HSE06@PBE predicts that In₃P₂As (Cm) has a calculated minimum direct band gap of 0.918 eV.

DFT-r2SCAN predicts that KSrZrNbO₆ (P4/nmm) (remark: doubtful) has a hole eff. mass (directional harmonic avg.) of 1.607 m0.

rev-vdW-DF2 gives ordered W₀.₅Mo₀.₅Te₂ (P-6m2) ((0001) in-plane biaxial strain of -2.4%) an atomic volume of 24.5 Å³/atom.

vdW-DF-cx predicts that MoVS₄ (P-6m2) has an atomic volume of 17.2 Å³/atom.

PET-OMAD-S (machine-learned potential) gives Nb2CP (P63/mmc) an atomic volume of 13.3 Å³/atom.

DFT-PBEsol predicts that GeSSe (C2) has a calculated band gap of 0.00 eV.

Experiment gives AlN (P63mc) a volume of 10.43 Å³/atom (diffraction). TPSS predicts that AlN (Fm-3m) has an atomic volume of 8.4 Å³/atom.

PET-OMat-S (machine-learned potential) predicts that GeSi₁₁ (P-4m2) ((001) in-plane biaxial strain of +3.6%, no out-of-plane cell relaxation) has a ΔE vs. the undeformed cell of 30.94 meV/atom and an average of the two in-plane principal stresses (tension taken as positive) of 6.221 GPa.

Experimentally, unstrained AlSb (F-43m) has a hole mass of 0.4 m_e (mean value). SCAN gives AlSb ((001) in-plane biaxial strain of +2%) a hole eff. mass (directional harmonic avg.) of 0.173 m0, a ΔE vs. the undeformed cell of 6.206 meV/atom and an average of the two in-plane principal stresses (tension taken as positive) of 1.660 GPa.

PET-MAD-S 1.6+D3(BJ) (machine-learned potential) gives Hf₃S₄Se₂ (P-3m1) (P-3m1-type order, 33% pairs of dissimilar atoms) an atomic volume of 23.3 Å³/atom.

In the lab, NbSn0.3333 (alloy, Pm-3n) shows a formation enthalpy of -21.59 kJ/mol (298 K, Knudsen effusion mass spectrometry at high temperature). DFT-PBE gives cubic Nb₃Sn (remark: doubtful: it includes the strain energy of another functional's geometry) a ΔH_f of -0.14 eV per atom.

PET-OMat-S (machine-learned potential) gives CrMnB₄ (Pmmm) (remark: not the ground state) an atomic volume of 7.6 Å³/atom.